Simulation summary

Within DFT-r2SCAN, Al2 Ti3 (#166) (remark: without LO-TO splitting) is found to have a top zone-centre optical mode of 340 cm^-1. Within DFT-PBEsol, C3 Ta2 Ti1 W1 (#160) is found to have an average volume per atom of 11.5 Å3/atom. Hf1 Nb2 (#65) (on the lattice of TaNb2) was studied in DFT-HSE06, where its calculated bandgap equals 0.00 eV. Within PET-OMAD-S (machine-learned potential), rock-salt lead selenide (#225) is found to have a polycrystalline shear modulus in the Voigt-Reuss-Hill approximation of 21.63 GPa, an isotropic Young's modulus in the Voigt–Reuss–Hill (VRH) scheme of 56.37 GPa, a second-order elastic constant C11 of 123.6 GPa, a second-order elastic constant C12 of 9.79 GPa, a second-order elastic constant C44 of 9.78 GPa and a Poisson's ratio νH in the Hill approximation of 0.303. When PbSe (Fm-3m) is measured, the shear modulus is 26.2 GPa (isotropic average of measured elastic constants), the Young's modulus is 65.2 GPa (rock salt, ultrasonic sound velocity), the C11 is 117.8 GPa (cubic, single crystal, 298 K), the C12 is 19.3 GPa (300 K), the C44 is 16.42 GPa (rock salt, 195.8 K) and the Poisson's ratio is 0.27 (polycrystal, PECS sintered). Within DFT-PBEsol, Cl4 Cu1 Ga1 (#82) is found to have a polycrystalline shear modulus in the Voigt-Reuss-Hill approximation of 6.42 GPa, an isotropic Young's modulus in the Voigt–Reuss–Hill (VRH) scheme of 15.22 GPa, a second-order elastic constant C11 of 13.00 GPa, a second-order elastic constant C12 of 1.12 GPa and a second-order elastic constant C13 of 8.44 GPa. MgCl2 (magnesium chloride) (#122) was studied in DFT-PBEsol (remark: doubtful), where its lattice parameter a equals 6.045 angstrom and its lattice parameter c equals 10.13 angstrom. Within BEEF-vdW, Cd2 La1 (#191) is found to have a density of states within about 0.2 eV of the Fermi energy of 0.802 states/eV per atom and a mean Fermi velocity ⟨vF⟩ of 4.570 10⁵ m/s. ordered Cd0.25Hg0.75O (#6) (+2% biaxial strain in the (010) plane, other dimensions held) was studied in HSE06+D3(BJ), where its calculated bandgap equals 1.50 eV. Ge1 Na2 Pb1 Se4 (#8) (+0.75% biaxial strain in the (010) plane) was studied in DFT-HSE06, where its calculated Eg^dir equals 2.327 eV. Within DFT-PBEsol, B19 VPt (+0.8% uniaxial strain along [010]) is found to have a density of states within about 0.2 eV of the Fermi energy of 0.967 states/eV per atom, a mean Fermi velocity ⟨vF⟩ of 3.156 10⁵ m/s, a strain energy of 1.342 meV atom⁻¹ and an applied uniaxial stress (σ > 0 for tension) of 3.880 GPa. Within PET-OMat-S (machine-learned potential), ordered AlP0.8As0.2 (#160) is found to have a bulk modulus B of 79 GPa. rock-salt ScSe (Fm-3m) (+1.5% biaxial strain in the (110) plane) was studied in DFT (LDA), where its lowest zone-centre optic mode frequency (negative when imaginary) equals 233.0 cm^-1. Br5 Cs2 I1 Zr1 (#107) (+1.6% biaxial strain in the (100) plane) was studied in DFT (LDA), where its calculated bandgap equals 2.21 eV. B1 Ca1 Cu2 Zn2 (#123) was studied in DFT-HSE06, where its bulk modulus B equals 85 GPa. Within PBEsol on HSE06 bands+SOC, NiAs-type magnesium selenide (#194) is found to have a spherically averaged electron mobility μn (300 K) of 125.1 cm2/V·s, an in-plane (basal) electron mobility at 300 K of 114.4 cm2/V·s, a 300 K electron mobility along the crystallographic c-axis of 146.5 cm2/V·s, a mean electron mobility in the plane of strain at 300 K of 114.4 cm2/V·s, a 300 K electron mobility, perpendicular to the plane of strain of 146.5 cm2/V·s and a hole mobility μh at 300 K (averaged over directions) of 19.73 cm2/V·s. ordered KMgSb0.5P0.5 (#99) (1 + 1 superlattice) was studied in HLE17 (remark: doubtful), where its direction-averaged hole mass mh (harmonic mean) equals 0.731 m₀. Within DFT-HSE06, Ca1 Pd2 Sn1 (#166) is found to have a second-order elastic constant C13 of 22.75 GPa, a second-order elastic constant C33 of 41.98 GPa, a second-order elastic constant C44 of 22.38 GPa, a Poisson's ratio νH in the Hill approximation of 0.256, a vL (polycrystal) of 3.588 km s⁻¹ and a S-wave velocity of the polycrystalline material of 2.055 km s⁻¹. HfTiO4 (P2/c) was studied in LAK, where its calculated bandgap equals 3.47 eV. In the lab, HfTiO4 (orthorhombic, Pbcn) shows an optical gap of 3.42 eV (film, annealed, indirect allowed transition, XPS Hf:Ti 0.38:0.62, optical absorption). Br2 I3 In1 K4 (#12) was studied in DFT-PBEsol, where its average volume per atom equals 39.4 Å3/atom. Within DFT-r2SCAN, Ca1 F4 Ge1 (#38) is found to have a lowest zone-centre optic mode frequency (negative when imaginary) of 100.5 cm^-1, an average ε∞ of 2.683 and a long-wavelength refractive index n∞ averaged over polarisation directions of 1.638. Within MACE-MPA-0 (machine-learned potential), Al2 Ge1 O6 Zr1 (#164) (remark: doubtful: it relaxed to a cell whose proportions differ from the given one's by over 8%) is found to have an average volume per atom of 11.1 Å3/atom. Within PET-MAD-S 1.6 (machine-learned potential), CsRb2BiF6 (R3) (remark: without LO-TO splitting) is found to have a top zone-centre optical mode of 412 cm^-1. Ba8 O1 P4 S1 (#12) was studied in HISS+SOC (remark: doubtful: the cell and its end members may not have kept one structure), where its mixing energy relative to Ba4P2O and Ba4P2S in the Cmce structure equals 8.309 meV atom⁻¹. Within DFT-r2SCAN, B4 Nb1 Ti1 (#191) is found to have a calculated bandgap of 0.00 eV.